When ordered Sn0.75Si0.25O2 (Cmmm, No. 65) is calculated with HSE, the calculated direct gap E_g,dir is 3.164 eV. When MgZn4SeTe4 (Imm2, No. 44) is calculated with TASK, the calculated direct gap E_g,dir is 2.705 eV. We ran optB88-vdW on SnPb3F4Br4 (Cm) (-1.6% uniaxial strain along [010]) (remark: doubtful: the cells may differ in a second way, such as a distortion that only some of them made, so their differences needn't come from the stated change) and found that its calculated direct gap E_g,dir is 2.614 eV. When Sn3NO4F3 (R3, No. 146) is calculated with HSE, the calculated direct gap E_g,dir is 2.764 eV and the hole effective mass m_h* harmonically averaged over directions is 3.086 m₀. We ran rVV10 on Pb2Bi2STe4 (R3m, No. 160) and found that its calculated direct gap E_g,dir is 0.396 eV. When chalcopyrite AgGaS2 (I-42d, No. 122) (+3% (110) biaxial strain, out-of-plane dimension fixed) is calculated with optB88-vdW, the calculated direct gap E_g,dir is 0.850 eV. When unstrained AgGaS2 (I-42d) is measured, the band gap is 2.56 eV. We ran HSE on Sr2Cd3O5 (Immm) (remark: doubtful) and found that its calculated direct gap E_g,dir is 2.057 eV. When Sc2InGaN4 (P3m1, No. 156) ([0001] axis strained by +1.6%, remaining dimensions unchanged) is calculated with GW (G₀W₀@r²SCAN), the calculated direct gap E_g,dir is 2.381 eV. When CuGaCl4 (I-4, No. 82) is calculated with MS2, the calculated direct gap E_g,dir is 2.251 eV. When rock-salt CdS (Fm-3m) (+1% biaxial strain in the (001) plane) is calculated with SCAN0, the calculated direct gap E_g,dir is 3.625 eV. Measurements on unstrained CdS (P63mc) find a band gap of 2.4 eV (295 K). When zincblende MgSe ((111)-plane biaxial strain: -2.4%) is calculated with DD-RSH-CAM, the calculated direct gap E_g,dir is 4.299 eV. Experimentally, unstrained MgSe (zincblende, F-43m) has a band gap of 4.0 eV. When LiBaP (P6_3/mmc, No. 194) is calculated with HSE, the calculated direct gap E_g,dir is 1.715 eV. We ran QSGW on Sc2AlN3 (I4/mmm, No. 139) (under uniaxial strain of +1.5% in the [001] direction) and found that its calculated direct gap E_g,dir is 2.005 eV. We ran HSE on ilmenite MgTiO3 ([0001] axis strained by -4.5%, remaining dimensions unchanged) and found that its calculated direct gap E_g,dir is 5.342 eV. When unstrained MgTiO3 (R-3) is measured, the band gap is 3.7 eV (298 K). When BiSAt (P2_1/m, No. 11) ([100] axis strained by +4.5%, remaining dimensions unchanged) is calculated with LDA, the calculated direct gap E_g,dir is 1.407 eV. We ran r²SCAN+D3(BJ) on Cd2Zn2S3Se (Cmm2, No. 35) (under uniaxial strain of +1.2% in the [010] direction) and found that its calculated direct gap E_g,dir is 1.656 eV. We ran r²SCAN on InScAl3N5 (R3m, No. 160) and found that its calculated direct gap E_g,dir is 1.970 eV. We ran AK13 on wolframite-type ScNbO4 (P2/c) (-1% uniaxial strain along [001]) and found that its calculated direct gap E_g,dir is 3.844 eV. In the lab, ScNbO4 (P2/c) shows an optical gap of 4.8 eV (from a fit with excitons, not a Tauc plot, at room temperature, by diffuse reflectance, on a powder). We ran DD-r²SCANH on BeZnSeTe (Pmm2) (+2.4% uniaxial strain along [001]) and found that its calculated direct gap E_g,dir is 2.590 eV. We ran r²SCANh+SOC on Ba2CuAgCd2S5 (Cm) (+2.25% biaxial strain in the (001) plane) and found that its calculated direct gap E_g,dir is 1.877 eV, its strain energy E_s is 6.901 meV/atom and its mean in-plane stress σ_∥ (positive = tensile) is 2.006 GPa. When Ga2Al2P3As (P3m1, No. 156) (at the lattice parameters of Ga2Al2P3Sb) is calculated with HSE, the calculated direct gap E_g,dir is 1.716 eV. We ran HLE17 on SrLaAsS (R3m, No. 160) (under +1.8% shear between [11-20] and [0001]) and found that its calculated direct gap E_g,dir is 1.205 eV. We ran RS-DDH on RbHgAuS2 (Cmme, No. 67) and found that its calculated direct gap E_g,dir is 3.182 eV. We ran B3LYP on Mg4HgZnTe6 (P3m1) (on the lattice of Cd4HgZnTe6) and found that its calculated direct gap E_g,dir is 1.534 eV.